First-principles data

Crystal, Space group, System, Functional, Remark, Result, measured
nickel(II) oxide, P4_2/mmc, +2% strain applied along the [100] axis, PBEsol, without LO-TO splitting, top zone-centre optical mode 675 1/cm, "unstrained NiO (R-3m): highest zone-centre phonon 398.6 cm⁻¹ (295 K, infrared reflectivity)"
ordered PbZr0.5Hf0.5O3, P4/mmm, lattice parameters set to Pb2ZrTiO6 values, PBE, -, mean distance to the closest neighbouring atom 2.205 angstrom; average distance from the Hf site to its 6 nearest neighbors 2.040 angstrom, -
Cs4CaPb3Br12, Im-3m, -, MACE-MPA-0 (machine-learned potential), -, aggregate compressional wave velocity VP 2.721 km/s; polycrystalline shear wave velocity 1.415 km/s; elastic Debye temperature θD 135.2 K, -
GeSi2N4, Pm, ε_biax = -1.5% in the (010) plane, PBE, -, me* 0.42 m_e, -
TlAu3O2, P-3m1, -, MACE-MPA-0 (machine-learned potential), doubtful: it relaxed to a cell whose proportions differ from the given one's by over 8%, atomic volume 23.8 A^3/atom, -
Lu2Cr4Si3P2, Ibam, -, PBE, -, atomic volume 14.1 A^3/atom, -
KFe2Sb2, I4/mmm, -, PBE, doubtful: it includes the strain energy of another functional's geometry, formation energy -0.01 eV/atom, -
BiTaS4, P-6m2, -, PBE+D3(BJ), -, atomic volume 21.3 A^3/atom, -